DFT-PBE gives a neutral Si vacancy in TiPtSi (space group I-4m2) (under -0.8% of biaxial strain in the (001) plane (on the ordered crystal's own axes), 24-atom cell) an avg. 1NN radial relaxation around the defect (+ outward, − inward) of 0.062 Å and a maximum change in position of a host atom of 0.062 Å.

DFT-PBE predicts that Cu2NiSn (space group Cmcm) has a calculated VBM–CBM gap of 0.00 eV.

hybrid DFT (HSE06) gives Al₂PbS₄ (space group #66) a calculated largest eigenvalue gap in the neighborhood of the Fermi level of 3.499 eV and a calculated highest occupied to lowest unoccupied eigenvalue gap of 3.499 eV.

PET-OMat-S (machine-learned potential) predicts that Nb₃TaP₄ (space group #5) has a polycrystalline transverse sound velocity of 3.826 km s⁻¹ and a Debye temperature derived from elastic moduli of 501.3 K.

DFT-PBEsol predicts that Ag₂Li₃F₅ (space group #71) has a ΔHf of -2.09 eV per atom.

r2SCAN+D3(BJ) predicts that Bi incorporated on the As sublattice (next to 4 Ga) in AlGa₂As₃ (space group #156) (1 out of 12) (remark: doubtful: it includes the strain energy of another functional's geometry) has a ΔE_sub of 1.34 eV.

SevenNet-0 (machine-learned potential) gives neutral antisite Si on the Cu sublattice in CuZrSiAs (space group #129) (32-atom simulation cell, with respect to the elemental phases) a ΔEf of 1.10 eV.

Measurements on Li2O (Fm-3m) find a volume of 8.19 Å³/atom (diffraction). rigid-ion Morse (force field) predicts that Li₂O (dilithium oxide) (space group #225) has an average volume per atom of 8.2 Å3/atom.

revPBE+D3(BJ) predicts that a SnGe(101̄0) slab (space group #164) (hydrogen-terminated film, 3.7 Å thick) has a CBM depth below vacuum of 3.90 eV.

revPBE predicts that a NiPdCoMn(110) slab (space group #25) (d_slab = 6.4 Å) has an electronic density of states near the Fermi level (within about 0.2 eV) of 0.880 states/eV per atom, a spin polarisation near the Fermi level of -66.98 % and a highest spin magnetic moment among all atomic sites of 3.978 μB.

DFT-PBEsol gives a (101̄0)-oriented slab of MoC (molybdenum monocarbide) (ca. 8 Å thick, outermost carbon exchanged for arsenic) an electronic density of states near the Fermi level (within about 0.2 eV) of 0.720 states/eV per atom.

rev-vdW-DF2 gives a 2D slab of Pt₃SnS₂Se₆ (space group #10) (2 monolayers) an E_vac − E_VBM of 5.45 eV.

PET-MAD-S 1.6 (machine-learned potential) predicts that a 2D slab of W₃MoS₄Te₄ has a ΔHf of -0.46 eV per atom.

DFT (LDA) predicts that an AlRe₂B₂(110) slab (space group #65) (d_slab = 5.9 Å) (remark: doubtful: it includes the strain energy of another functional's geometry) has a surface energy γ of 3.26 J/m^2.

DFT-PBEsol gives an AlB₂N₂P(100) slab (space group #44) (d_slab = 6.4 Å) an average nearest-neighbor distance of 1.532 Å, a distance between the top and bottom atomic planes of the slab of 5.445 Å and a shortest interatomic distance d_min of 1.304 Å.

DFT-PBEsol gives an In₃P₂Sb(100) slab (space group #119) (d_slab = 10.8 Å) an average nearest-neighbor distance of 2.585 Å, a distance between the top and bottom atomic planes of the slab of 9.569 Å and a shortest interatomic distance d_min of 2.518 Å.

DFT-PBEsol gives AlCu₂Ag₂ (space group #107) an average volume per atom of 14.1 Å3/atom.

DFT-PBEsol predicts that ReW₄ (space group #166) has a ΔHf of 0.04 eV per atom.

Experiment gives the (111) surface of Ni (Fm-3m) a work function of 5.42 eV ((111) face, photoemission). DFT (LDA) predicts that the (111) surface of Ni (space group Fm-3m) (4.1 Å film) has a vacuum work function of 5.31 eV.

RPBE gives the (111) surface of L12 MnNi3 (space group Pm-3m) (8.2 Å film) a vacuum work function of 4.59 eV.

DFT-PBE predicts that Cd2Zn3S4Se (space group R3m) has a unit-cell edge length a of 4.019 Å, a lattice constant c of 49.69 Å, a ρ of 4.502 g cm⁻³, an average nearest-neighbor distance of 2.432 Å and a shortest interatomic distance d_min of 2.350 Å.

DFT (r2SCAN) predicts that Si₂CGe (space group #31) has an electronic density of states near the Fermi level (within about 0.4 eV) of 0.106 states/eV per atom.

DFT-PBE gives an AlIn₂P₂As(112̄0) slab (space group #156) (d_slab = 4.2 Å) an E_vac − E_VBM of 5.52 eV.

PBE0@PBE predicts that a sheet of PbSnO2 (space group Imma) (1 layer) has a calculated Eg (direct) of 4.233 eV.